First-principles data

6H-perovskite Ru2Ba3LaO9
functional: r2SCAN
largest spin moment on one atom: 1.390 μB
lab value: ordered moment 1.4 μB (6-layer polytype, for Ru, 1.6 K, neutron powder diffraction)

CrFeZnIn [P4mm]
functional: PBE
density of states at the Fermi level: 0.490 states/eV per atom
mean Fermi velocity: 2.751 10⁵ m/s
spin polarisation near the Fermi level: 5.80 %
largest spin moment on one atom: 3.006 μB

Li3CuC2O6 [C2/m], at 12 GPa
functional: PBE
calculated smallest direct gap: 1.236 eV

NiPdGeSi [Pmc21, orthorhombic]
functional: MACE-MPA-0 (machine-learned potential)
formation energy: -0.43 eV/atom

TiCu2Au [F-43m, cubic]
functional: SevenNet-l3i5 (machine-learned potential)
volume: 14.7 Å³/atom

PtLiSi [F-43m], +3% biaxial strain in the (001) plane
functional: r2SCAN
volume: 15.8 Å³/atom

ordered KCl0.5Br0.5 [R-3m, rhombohedral], (0001)-plane biaxial strain: +2.25%
functional: PBE
lowest optical phonon at the zone centre (negative if imaginary): 76.35 cm⁻¹

SnMg2GeN4 [Pc, monoclinic], (001)-plane biaxial strain: -1%
functional: PBEsol
lattice constant a: 5.277 Å
lattice constant b: 5.655 Å
lattice constant c: 8.597 Å
density: 4.845 g/cm³
mean distance to the nearest neighbour: 1.936 Å
shortest distance from N to its first shell of neighbours: 1.860 Å